Computed values

HSE06 hybrid DFT predicts that LuWN₃ (No. 11) has a computed electronic band gap of 2.1 eV. r2SCAN meta-GGA predicts that KAuCdS₂ (No. 13) has a harmonic average of the effective mass of holes over crystal directions of 0.953 m_e. DFT (PBEsol) predicts that MoCoP (No. 189) has a density of electronic states g(E) within roughly 0.2 eV on either side of the Fermi level of 0.708 states/eV per atom, a Hill shear modulus of 142.3 GPa, an E_Hill of 365.0 GPa, a single-crystal elastic constant C11 of 476.0 GPa, a single-crystal elastic constant C12 of 197.9 GPa and a single-crystal elastic constant C13 of 186.4 GPa. r2SCAN+D3(BJ) gives Ti₆Sc₂O (No. 164) a ΔEf of -0.6 eV/atom. In experiments on unstrained BN (3-coordinated, P63/mmc), the refractive index is 1.952 (at 589 nm, mean over crystal directions). In experiments on unstrained BN (hexagonal, P63/mmc), the exciton binding energy is 130 meV. HSE06+BSE predicts that h-boron nitride (No. 194) (+2.4% (0001) biaxial strain) has a binding energy of the lowest zero-momentum exciton of 0.777 eV, an optical gap (lowest bright exciton) of 5.047 eV and a n at 589 nm including e–h interaction of 2.202. MS-B86bl predicts that Mn2PtGe (P4/mmm) has a ΔEf of -0.4 eV/atom. MACE-MPA-0 (machine-learned potential) gives Bi₁₂SnO₂₀ (No. 197) (-2.4% strain applied along the [111] axis) a total energy per atom referenced to zero strain of 1.804 meV atom⁻¹ and a uniaxial stress (+ tensile, − compressive) of -1.425 GPa. r2SCAN+SOC predicts that TiZr₃Pd₂ (No. 99) has a density of electronic states g(E) within roughly 0.4 eV on either side of the Fermi level of 0.722 states/eV per atom. HSE06 hybrid DFT gives Ga₃AlBAs₅ (No. 160) a computed direct gap Eg,dir of 0.713 eV and a harmonic average of the effective mass of holes over crystal directions of 0.167 m_e. vdW-DF-cx predicts that CaMg₃Se₄ (No. 8) (-1.2% strain applied along the [010] axis) has an average volume per atom of 29 A^3/atom. When unstrained NiWO4 (P2/c) is measured, the volume is 10.65 Å³/atom (diffraction). r2SCAN meta-GGA predicts that nickel tungsten oxide (No. 13) (-2% (001) biaxial strain) (remark: not the ground state) has an average volume per atom of 10 A^3/atom. HSE06 hybrid DFT gives Li2CaSe2 (P-3m1) a computed electronic band gap of 3.9 eV.